TaRu3Si2 (P4/mmm) was studied in DFT-r2SCAN, where its density of states within about 0.2 eV of the Fermi level equals 0.526 states/eV per atom, its Drude plasma energy (mean over directions) equals 5.735 eV, its Drude plasma energy (in the basal plane) equals 6.703 eV, its Drude plasma energy (along c) equals 2.968 eV, its resistivity times mean free path, ρλ (mean over directions) equals 9.290 10⁻¹⁶ Ω m² and its resistivity times mean free path, ρλ (in the basal plane) equals 6.773 10⁻¹⁶ Ω m². Within SevenNet-l3i5 (machine-learned potential), Ca2Cd3Se4Te (Cm) is found to have a bulk modulus of 52 GPa. FeB-type manganese monoboride (under biaxial strain of +1% in the (100) plane) was studied in DFT-r2SCAN (remark: without LO-TO splitting), where its top optical phonon equals 753 cm⁻¹. ZnY2O4 (Fd-3m) was studied in DFT-PBEsol, where its static permittivity equals 17.8. Within DFT-PBEsol, wurtzite gallium antimonide is found to have a lowest optical phonon at the zone centre (negative if imaginary) of 36.82 cm⁻¹ and a lattice thermal conductivity across the c axis at 300 K of 24.60 W/(m K). When GaSb (zincblende, F-43m) is measured, the thermal conductivity is 33 W/(m K) (298 K). GaPd2Cu (Fm-3m) was studied in MACE-MPA-0 (machine-learned potential), where its lowest optical phonon at the zone centre (negative if imaginary) equals 126.2 cm⁻¹. ZnSnBi2 (I-42d) (+0.75% uniaxial deformation along [001]) was studied in DFT-HSE06, where its calculated band gap equals 0.00 eV. strontium peroxide (SrO2) (Pna21) was studied in HSE06+BSE, where its binding energy of the lowest direct exciton equals 2.971 eV and its energy of the lowest bright exciton equals 4.638 eV. stannite-type CCdTS was studied in PBEsol+D3(BJ), where its energy of formation equals -0.54 eV per atom. TiNbMoZn (P4mm) was studied in PET-OMat-S (machine-learned potential), where its shear modulus (Hill average) equals 50.75 GPa, its Young's modulus (Hill average) equals 136.0 GPa, its elastic constant C11 equals 246.5 GPa, its elastic constant C12 equals 110.0 GPa, its elastic constant C13 equals 102.4 GPa and its elastic constant C33 equals 175.6 GPa. Sr6Ca2N4Se (R3m) was studied in OFR2, where its calculated band gap equals 0.38 eV. Ti2Nb3CN4 (P-6m2) was studied in DFT-PBEsol, where its elastic constant C33 equals 768.5 GPa, its elastic constant C44 equals 42.13 GPa and its Poisson's ratio (Hill average) equals 0.329. Within DFT-PBEsol, Cu2GaSi (P4/mmm) is found to have a volume of 13.0 Å³ per atom. Within MACE-MPA-0 (machine-learned potential), Al5As3Bi2 (R3m) is found to have a bulk modulus of 56 GPa. Mg2PtAg (Cmmm) was studied in TM (remark: doubtful), where its density of states within about 0.2 eV of the Fermi level equals 0.309 states/eV per atom and its mean Fermi velocity equals 9.192 10⁵ m/s. Within PET-OMAD-S (machine-learned potential), AlB2P3 (P3m1) (external pressure of 8 GPa) is found to have a lowest optical phonon at the zone centre (negative if imaginary) of 101.4 cm⁻¹. Within DFT-r2SCAN, CsRbHOI (Cm) is found to have an energy of formation of -1.56 eV per atom. Within DFT-PBEsol, MgGe2S2Se (I4/mmm) is found to have a lowest optical phonon at the zone centre (negative if imaginary) of -89.14 cm⁻¹, an onset of strong absorption (10 per μm) of 0.931 eV, a reflectance at 589 nm of 53.58 %, a refractive index at 589 nm of 4.859, an extinction coefficient at 589 nm of 2.746 and a refractive index at 193 nm of 1.474. Within DFT-PBEsol, TiNbC2 (P-6m2) is found to have a density of states within about 0.2 eV of the Fermi level of 0.288 states/eV per atom, a mean Fermi velocity of 5.893 10⁵ m/s, a shear modulus (Hill average) of 80.78 GPa, a Young's modulus (Hill average) of 217.1 GPa and a Poisson's ratio (Hill average) of 0.344. Within DFT-HSE06, Sr2RuGa (R3m) (remark: doubtful) is found to have a mean Fermi velocity of 3.261 10⁵ m/s. Within r²SCAN+rVV10, TaMoSe2Te2 (P3m1) (under biaxial strain of -0.8% in the (0001) plane) (remark: without LO-TO splitting) is found to have a top optical phonon of 317 cm⁻¹. TaCu2Al (P4/mmm) was studied in MS2 (remark: doubtful: it includes the strain energy of another functional's geometry), where its energy of formation equals -0.12 eV per atom. Na3LiSe2 (P-4m2) was studied in LDA (VWN), where its hole mass (harmonic mean over directions) equals 0.695 m_e. boron monoselenide (BSe) (R-3m) (under biaxial strain of +0.8% in the (0001) plane) was studied in DD-r²SCANH, where its calculated band gap equals 2.76 eV. Within evGW0@r²SCAN, Ga2Al3P4As (Imm2) (external pressure of 4 GPa) is found to have a calculated smallest direct gap of 2.266 eV. Within PBEsol+U, Sr2CdO3 (Immm) is found to have a mean electron mass of 0.36 electron masses. Within DFT-r2SCAN, RaSr2Se3 (P-3m1) (under biaxial strain of +2% in the (11-20) plane) is found to have a calculated smallest direct gap of 2.907 eV. NaLuAs2O7 (C2) (at the lattice parameters of NaScAs2O7) was studied in DD-RSH-CAM, where its calculated smallest direct gap equals 8.405 eV. Within rVV10, Mg2ScGe (P4/mmm) is found to have an energy of formation of -0.34 eV per atom. cubic Laves phase ZrCo2 (-0.8% uniaxial deformation along [001]) was studied in SevenNet-0 (machine-learned potential), where its volume equals 13.8 Å³ per atom. As measured, unstrained ZrCo2 (Fd-3m) has a volume of 13.89 Å³/atom (diffraction). CsAgSnCl6 (P312) (+6.75% shear, axes [11-20] and [1-100]) was studied in DFT-r2SCAN, where its calculated band gap equals 2.28 eV. Au5InAl4 (P4/mmm) was studied in DFT-HSE06, where its calculated band gap equals 0.00 eV.